With r²SCAN, we obtain for TiNbAlC(11-20) surface (P-6m2) (6.1 Å film) a work function φ of 3.35 eV.

With GGA-PBE, we obtain for dimanganese boride(101) surface (I4/mcm) (4.8 Å film) (remark: doubtful) a work function φ of 4.61 eV.

Calculations on FeSi-type ruthenium monosilicide(001) surface (P213) (21.3 Å film) with HSE yield a work function φ of 4.76 eV.

With GGA-PBEsol, we obtain for the (111) face of auricupride (Cu3Au) (8.6 Å film) (remark: doubtful: the k-mesh, or the interpolation on it, may be too coarse) a work function φ of 5.02 eV.

With GGA-PBE, we obtain for the point defect As_Te (next to 2 Bi and 1 Sb) in a sheet of BiSbSeTe2 (1 in 8) a work function φ of 5.23 eV.

With PBE+D3(BJ), we obtain for a sheet of SnCuO2 (P4mm) (1 layer) a work function φ of 5.09 eV.

Calculations on the (010) surface of Th2SiGe (Pmc21) (11.7 Å film) with r²SCAN yield a work function φ of 3.31 eV.

With WC, we obtain for FeCoNi(100) surface (I4mm) (4.9 Å film) a work function φ of 4.08 eV.

Calculations on a sheet of NbWS4 (Pm) (4 layers) with DFT-LDA yield a work function φ of 6.28 eV.

With GGA-PBE, we obtain for HfZrN2(110) surface (P4/mmm) (6.8 Å film) a work function φ of 2.30 eV.

With revPBE, we obtain for CoFe(010) surface (Cmme) (4.0 Å film) a work function φ of 4.48 eV.

With DFT-LDA, we obtain for V3CN2(10-10) surface (P-3m1) (5.1 Å film) a work function φ of 4.74 eV.

With GGA-PBE, we obtain for a (10-10) film of aluminum (about 7 Å thick, with Ru for the outermost Al) a work function φ of 4.36 eV.

Calculations on TaAg(001) surface (P4/nmm) (18.1 Å film) with r²SCAN yield a work function φ of 4.66 eV.

Calculations on a (100) film of Li2AgCd (about 11 Å thick ({110} on the underlying cubic axes), with Cu for the outermost Ag) with GGA-PBEsol yield a work function φ of 3.66 eV.

With GGA-PBE, we obtain for Ti2NbCN2(10-10) surface (P-3m1) (10.6 Å film) a work function φ of 3.83 eV.

With GGA-PBE, we obtain for the (110) face of β-brass (CuZn) (14.7 Å film) a work function φ of 4.62 eV.

With GGA-PBE, we obtain for Mo2AsP(010) surface (Pmc21) (19.2 Å film) a work function φ of 3.52 eV.

Calculations on HfTiN2(100) surface (P4/nmm) (4.7 Å film) with SCAN yield a work function φ of 3.54 eV.

Calculations on a sheet of CdI2-type platinum diselenide (3 layers) with PBE+D3(BJ) yield a work function φ of 4.72 eV.

With GGA-PBEsol, we obtain for the (10-11) surface of Au4Ag (R-3m) (5.0 Å film) a work function φ of 5.15 eV.

Calculations on the (11-20) surface of delta-WN (P-6m2) (10.0 Å film) with PW91 yield a work function φ of 4.53 eV. In experiments on WN (phase not stated), the work function is 5 eV (capacitor top electrode material).

With DFT-LDA, we obtain for a sheet of 2H-tantalum disulfide (5 layers) a work function φ of 6.21 eV. Experiment gives TaS2 (P63/mmc) a work function of 5.6 eV.

With PBE+D3(BJ), we obtain for a sheet of MnZnPCl (R3m) (3 layers) (remark: not the ground state; doubtful) a work function φ of 4.61 eV.

Calculations on AuCuAl2(100) surface (P21/m) (18.6 Å film) with GGA-PBEsol yield a work function φ of 4.53 eV.

Calculations on a neutral Te vacancy (site 2 of 2) in a sheet of Hf4SeS3Te4 (36-atom cell) with GGA-PBE (remark: doubtful) yield a work function φ of 4.53 eV.

With DFT-LDA, we obtain for a sheet of TiPBr (Pmmn) (1 layer) a work function φ of 5.59 eV.

Calculations on the (010) surface of HfVSi4 (Amm2) (5.3 Å film) with GGA-PBE yield a work function φ of 4.57 eV.

Calculations on manganese monogermanide(001) surface (P213) (7.1 Å film) with GGA-PBE yield a work function φ of 4.33 eV.

Calculations on a sheet of HfSnS2Se2 (Pm) (2 layers) with r²SCAN (remark: doubtful) yield a work function φ of 6.11 eV.

With optB86b-vdW, we obtain for AgAl5(100) surface (C2/m) (14.0 Å film) a work function φ of 4.16 eV.

With optB88-vdW, we obtain for a sheet of VPBr (P3m1) (1 layer) (remark: doubtful) a work function φ of 5.11 eV.